{"formula": "CdZn₄S₃Se₂", "sg": "R3m, no. 160", "xc": "PET-OMAD-S (machine-learned potential)", "volume per atom [A^3/atom]": 21.5}
{"formula": "NaScBi2O6", "sg": "R3", "xc": "HSE06", "volume per atom [A^3/atom]": 14.0}
{"formula": "BiSb₃Se₆", "sg": "Pm, no. 6", "xc": "r2SCAN+D3(BJ)+SOC", "volume per atom [A^3/atom]": 27.6}
{"formula": "NaLiBe₂Sb₂", "sg": "P-3m1, no. 164", "case": "+1.2% strain applied along the [11-20] axis", "xc": "PET-OMAD-S (machine-learned potential)", "volume per atom [A^3/atom]": 19.5}
{"formula": "InAl₄P₄Sb", "sg": "R3m, no. 160", "xc": "GAM", "volume per atom [A^3/atom]": 23.4}
{"formula": "PdPtF6", "sg": "R-3", "case": "+1% uniaxial strain along [0001]", "xc": "PBEsol", "volume per atom [A^3/atom]": 13.4, "experiment": "unstrained PdPtF6 (R-3): volume 13.11 Å³/atom (diffraction)"}
{"formula": "SrRu₂P₂", "sg": "Fmmm, no. 69", "xc": "r²SCAN", "volume per atom [A^3/atom]": 18.4}
{"formula": "Ag2ZnSiS2Se2", "sg": "Fmm2", "xc": "r2SCAN+SOC", "volume per atom [A^3/atom]": 22.4}
{"formula": "BaAl2Se2Te2", "sg": "Cccm", "case": "-2% uniaxial strain along [100]", "xc": "r²SCAN", "volume per atom [A^3/atom]": 32.7}
{"formula": "orthorhombic CsSnBr₃", "xc": "HSE06", "volume per atom [A^3/atom]": 38.5}
{"formula": "Au2Al", "sg": "C2/m", "xc": "PBEsol", "volume per atom [A^3/atom]": 16.6}
{"formula": "Al6GaSb3As4", "sg": "R3m", "xc": "rVV10", "volume per atom [A^3/atom]": 26.7}
{"formula": "KNa₂Au₃SbAs", "sg": "R3m, no. 160", "xc": "SOGGA", "volume per atom [A^3/atom]": 24.1}
{"formula": "Ti₂N₂O", "sg": "Cmc2₁, no. 36", "xc": "r²SCAN", "volume per atom [A^3/atom]": 16.4}
{"formula": "InCuHfSe₃", "sg": "Cmcm, no. 63", "xc": "r²SCAN", "volume per atom [A^3/atom]": 23.2}
{"formula": "TaPt", "sg": "Pmma, no. 51", "xc": "EAM (force field)", "remark": "doubtful: it relaxed to a cell whose proportions differ from the given one's by over 8%", "volume per atom [A^3/atom]": 16.7}
{"formula": "ScBiS₂", "sg": "C2/c, no. 15", "case": "-1.6% strain applied along the [010] axis", "xc": "MACE-MPA-0 (machine-learned potential)", "volume per atom [A^3/atom]": 25.0}
{"formula": "ZnMoS₄", "sg": "P2/c, no. 13", "xc": "r²SCAN", "volume per atom [A^3/atom]": 21.3}
{"formula": "Sb₃AlNAs₃", "sg": "Cm, no. 8", "case": "(001) in-plane biaxial strain of +1.5%", "xc": "PBEsol", "volume per atom [A^3/atom]": 24.4}
{"formula": "Ba₂Al₃InO₈", "sg": "P3, no. 143", "xc": "PBEsol", "volume per atom [A^3/atom]": 15.7}
{"formula": "ZrNbAl4", "sg": "F-43m", "xc": "r²SCAN", "volume per atom [A^3/atom]": 16.6}
{"formula": "TaPd", "sg": "P4/nmm", "case": "-3% biaxial strain in the (001) plane", "xc": "HISS", "volume per atom [A^3/atom]": 15.9}
{"formula": "LaYBi2", "sg": "R-3m", "case": "-0.5% biaxial strain in the (10-10) plane", "xc": "PBEsol", "volume per atom [A^3/atom]": 32.6}
{"formula": "ordered Rb₀.₈K₀.₂H", "sg": "R-3m, no. 166", "xc": "r2SCAN+SOC", "volume per atom [A^3/atom]": 26.1}